DFT results

According to hybrid DFT (HSE06), Cs4Ag2CuAuTe4 in Imm2 has a V/N of 37 Å3/atom.
At the DFT (r2SCAN) level, As3BiKRb3Sr4 in I4mm, no. 107 shows a V/N of 41 Å3/atom.
According to DFT (LDA), monoclinic ZrO2 in P21/c has a V/N of 11 Å3/atom. Experimentally, ZrO2 (P21/c) has a volume of 11.74 Å³/atom (diffraction).
According to HISS+SOC, Ba2PdRh in R3m, no. 160 has a V/N of 38 Å3/atom.
At the DFT-PBEsol level, Zr3AuGa5 in P-62m shows a V/N of 18 Å3/atom.
At the r2SCAN+D3(BJ) level, Hf3Se2 in I4/mmm, no. 139 shows a V/N of 21 Å3/atom.
At the SevenNet-0 (machine-learned potential) level, BeCd3Se2Te2 in C2, no. 5 shows a V/N of 29 Å3/atom.
At the PET-OMAD-S+D3(BJ) (machine-learned potential) level, Ga8PSb7 in F-43m, no. 216 shows a V/N of 26 Å3/atom.
According to PET-OMAD-S (machine-learned potential), CdCaTe2 in P4/mmm has a V/N of 29 Å3/atom.
At the optB88-vdW level, ClPSe in P2_1/m, no. 11 shows a V/N of 23 Å3/atom.
At the DFT-PBEsol level, BiNbTiV in I4/mmm, no. 139 (-0.5% biaxial strain in the (100) plane) shows a V/N of 18 Å3/atom.
According to BEEF-vdW, α-AgGaO2 in R-3m (+3% uniaxial strain along [1-100]) has a V/N of 13 Å3/atom. In experiments on unstrained AgGaO2 (Pna21), the volume is 13.59 Å³/atom (293 K, diffraction).